Calculated properties

Formula & Space group & Case & Theory & Remark & Result & measured \\
\hline
F7 Mn3 Na1 & Imma, #74 & - & PBE+U & - & maximum atom-resolved spin moment 4.680 μB & - \\
F14 Hf2 Li2 Mn1 & C2/m, #12 & - & DFT-r2SCAN & - & maximum atom-resolved spin moment 3.120 μB & - \\
Cr1 O4 Ta1 & I4$_{1}$md, #109 & biaxially strained by +1% in the (001) plane & DFT-PBEsol & - & maximum atom-resolved spin moment 2.742 μB; total energy per atom referenced to zero strain 2.370 meV per atom; average of the two in-plane principal stresses (tension taken as positive) 3.825 GPa & - \\
Al8 Ca1 Eu1 & Cmmm, #65 & - & AM05 & - & maximum atom-resolved spin moment 6.686 μB & - \\
SrCr9P5 & P63/mmc & - & DFT-PBE & - & maximum atom-resolved spin moment 0.570 μB & - \\
Fe3 Ni1 O4 & Pmmm, #47 & (001) plane strained biaxially by +2%, remaining dimensions unchanged & DFT-PBEsol & - & maximum atom-resolved spin moment 3.668 μB; average of the two in-plane principal stresses (tension taken as positive) 10.35 GPa & - \\
Al1 Co1 P2 S6 & - & ultrathin sheet & DFT-PBEsol & - & maximum atom-resolved spin moment 1.615 μB & - \\
LaBiFe2O6 & R3 & - & DFT-PBE & - & maximum atom-resolved spin moment 3.552 μB & - \\
B1 CrN & - & - & HSE03 & not the ground state & maximum atom-resolved spin moment 2.809 μB & ordered moment 2.4 μB (for Cr, in the orthorhombic phase below the Néel point, by neutron diffraction) \\
As1 Mn1 Na1 & P4/nmm, #129 & - & DFT-PBEsol & - & maximum atom-resolved spin moment 3.322 μB & ordered moment 4.01 μB (PbFCl type, for Mn, extrapolated to 0 K) \\
NiSnO2Cl2 & - & sheet, +0.75% uniaxial strain along a shortest lattice vector & HSEsol & - & maximum atom-resolved spin moment 1.662 μB & - \\
ordered MnS$_{0.5}$Se$_{0.5}$ & P3m1, #156 & - & BLYP & not the ground state & maximum atom-resolved spin moment 4.711 μB & - \\
La1 O6 Ti2 Y1 & P$\bar{3}$m1, #164 & - & DFT-PBE & - & maximum atom-resolved spin moment 0.149 μB & - \\
Cr1 Cs3 O3 & P2$_{1}$3, #198 & - & DFT-r2SCAN & - & maximum atom-resolved spin moment 2.690 μB & - \\
CuMn2AsSe4 & Cm & - & DFT-PBEsol & - & maximum atom-resolved spin moment 3.890 μB & - \\
Mn1 Ni2 & I4/mmm, #139 & - & LAK & not the ground state; doubtful & maximum atom-resolved spin moment 3.454 μB & - \\